Calculated properties

With r²SCAN+D3(BJ), we obtain for HfSn<sub>4</sub>S<sub>4</sub>Se<sub>6</sub> in No. 156 (biaxial ε<sub>∥</sub> = -1%, (0001) plane) a lattice strain Δd/d<sub>0</sub> of the (0001) planes of 0.707 %.
With r2SCAN, we obtain for RuCu4Ni in Amm2 an average DOS within approximately ±0.2 eV of the Fermi level of 0.775 states/eV per atom.
Calculations on Sc<sub>3</sub>Rh<sub>4</sub>Zn intermetallic in No. 166 with r2SCAN yield a formation energy from the elements of -0.97 eV per atom.
With r²SCAN+rVV10, we obtain for PbVO<sub>3</sub> (lead vanadium oxide) in No. 123 an average DOS within approximately ±0.4 eV of the Fermi level of 0.404 states/eV per atom.
As measured, CF5NS2 (P-1) has a = 4.851, b = 7.407, c = 7.946 Å (single crystal, low-temperature single-crystal X-ray diffraction, on the paper's own axes). Calculations on CF5NS2 in P-1 (+1% biaxial strain in the (100) plane) with HSE06+D3 yield a lattice parameter a of 4.813 angstrom, a b-axis lattice constant of 7.399 angstrom, a unit-cell parameter c of 8.022 angstrom, a theoretical density of 2.167 g/cc, an average nearest-neighbor distance ⟨d<sub>NN</sub>⟩ of 1.492 angstrom and a smallest first-neighbour distance of carbon of 1.216 angstrom.
Calculations on Mg<sub>3</sub>AuAg<sub>2</sub> intermetallic in No. 123 with r2SCAN yield an average volume per atom of 17.8 Å3/atom.
With rVV10, we obtain for C10H20N6NiO8S2 in P-1 (at 0.5 GPa) a longest S bond length in the first coordination shell of 1.734 angstrom and a volume strain ε<sub>V</sub> of -2.185 %.
Calculations on LaCoPb<sub>2</sub> intermetallic in No. 63 with MS-PBEl yield an average DOS within approximately ±0.2 eV of the Fermi level of 0.626 states/eV per atom.